Calculations on the (001) facet of UMn4P2 (space group P42/mnm, No. 136) (5.4 Å film) with PBEsol (remark: doubtful) yield a mean NN distance of 2.331 Å, a film thickness (nucleus to nucleus) of 3.889 Å and a smallest interatomic separation of 2.222 Å.

With r2SCAN, we obtain for α-NiS (space group P63/mmc) an average volume per atom of 13 Å3/atom. In the lab, it shows a volume of 13.71 Å³/atom (300 K, diffraction).

Calculations on Cu3Au-type MnNi3 with PBEsol+DMFT yield a maximum dynamically screened moment of a d shell in the paramagnetic state of 3.445 μB and a maximum equal-time d-shell moment of 3.623 μB.

With HSE06, we obtain for a (010) film of TiCoNi2Al2 (about 12 Å thick (on the ordered crystal's own axes), with Si for the outermost Al) an electronic DOS in a window of about ±0.2 eV centered on the Fermi energy of 0.405 states/eV per atom.

Calculations on the (001) surface of NdScGe (space group I4/mmm) (7.9 Å film) with WC yield an electronic DOS in a window of about ±0.2 eV centered on the Fermi energy of 6.086 states/eV per atom, a spin polarization near the Fermi level of 94.10 % and a highest spin moment of any atom of 3.454 μB.

With PET-OMat-S (machine-learned potential), we obtain for a neutral Ni vacancy (site 1 of 2) in Y4RuNi3 (space group P4/mmm, No. 123) (32-atom cell, from the pure elements) a defect formation energy of 1.0 eV.

With PBEsol, we obtain for Ca5Al4 (space group C2/m, No. 12) an electronic DOS in a window of about ±0.4 eV centered on the Fermi energy of 0.761 states/eV per atom.

Calculations on Zn replacing Ge in Mn3GeC (space group Pm-3m, No. 221) (1 in 7) with r2SCAN yield an electronic DOS in a window of about ±0.4 eV centered on the Fermi energy of 0.481 states/eV per atom, a spin polarization near the Fermi level of -41.15 %, a total magnetization of the cell of 73.33 μB and a highest spin moment of any atom of 3.338 μB.